Calculated properties

Cu5AgNi in R3m was studied in MS1 (remark: doubtful: it includes the strain energy of another functional's geometry), where its heat of formation equals 0.11 eV/atom.

Within r2SCAN meta-GGA, NiIrCoSi6 in P3m1 is found to have a heat of formation of -0.44 eV/atom.

Cu3NiTi8 in P4/mmm was studied in PET-OMat-S (machine-learned potential), where its heat of formation equals -0.17 eV/atom.

Sc3Mn2Ag in P4/mmm was studied in DFT (PBEsol), where its heat of formation equals -0.03 eV/atom.

Within optPBE-vdW, M'-yttrium orthotantalate in P2/c (remark: doubtful: it includes the strain energy of another functional's geometry) is found to have a heat of formation of -3.53 eV/atom. In experiments on YTaO4 (P2/c), the formation enthalpy is -2067 kJ/mol, or -3.571 eV/atom (M' monoclinic, powder, 298 K, oxide melt solution calorimetry with literature oxide enthalpies).

Within TM, IrSbTe in P21/c (remark: doubtful: it includes the strain energy of another functional's geometry) is found to have a heat of formation of -0.42 eV/atom.

Ag2IrBr6 in Fm-3m was studied in DFT (PBEsol), where its heat of formation equals -0.15 eV/atom.

Within MACE-MPA-0 (machine-learned potential), Be4Mg3STe6 in R3m is found to have a heat of formation of -0.61 eV/atom.

MgSc2Ir in P4/mmm was studied in r2SCAN meta-GGA, where its heat of formation equals -0.63 eV/atom.

Within r2SCAN+D4, SbS2 in Pa-3 (remark: doubtful: it includes the strain energy of another functional's geometry) is found to have a heat of formation of -0.06 eV/atom.

Within MACE-MPA-0 (machine-learned potential), Bi2Ag3KRb2 in R-3m is found to have a heat of formation of -0.25 eV/atom.

SnCrRbSe4 in P1 (P1 order with 56% unlike pairs) was studied in DFT (PBEsol), where its heat of formation equals -0.67 eV/atom.

Within r2SCAN meta-GGA, AgAuSr in C2/m (remark: doubtful: it includes the strain energy of another functional's geometry) is found to have a heat of formation of -0.57 eV/atom.

Within PET-OMat-S (machine-learned potential), Sn3TiSSe7 in P3m1 (remark: doubtful: it includes the strain energy of another functional's geometry) is found to have a heat of formation of -0.50 eV/atom.

AlMo4Ti in C2/m was studied in PET-OMat-S (machine-learned potential), where its heat of formation equals -0.15 eV/atom.

FeY2O4 in I4/mmm was studied in DFT (PBEsol), where its heat of formation equals -2.71 eV/atom.

Ni3Pt4Cu in I4/mmm was studied in MACE-MPA-0 (machine-learned potential), where its heat of formation equals -0.10 eV/atom.

Within BEEF-vdW, ZnAg2IrSc4 in R-3m is found to have a heat of formation of -0.48 eV/atom.

In3Ag4Sb in Cmmm was studied in r2SCAN meta-GGA, where its heat of formation equals 0.12 eV/atom.

Within r2SCAN meta-GGA, Pt5Mn3 in P4/mmm (remark: not the ground state) is found to have a heat of formation of -0.54 eV/atom.

Within DFT (PBEsol), Al2FeV3C2 in P3m1 is found to have a heat of formation of -0.43 eV/atom.

Sn2Ag2La in I4/mmm was studied in DFT-LDA (remark: doubtful: it includes the strain energy of another functional's geometry), where its heat of formation equals -0.46 eV/atom.

Within RPA@r2SCAN, tungsten monophosphide in Fm-3m is found to have a heat of formation of 0.43 eV/atom.

InAcOTe2 in P4/nmm was studied in SCAN+rVV10 (remark: doubtful: it includes the strain energy of another functional's geometry), where its heat of formation equals -1.78 eV/atom.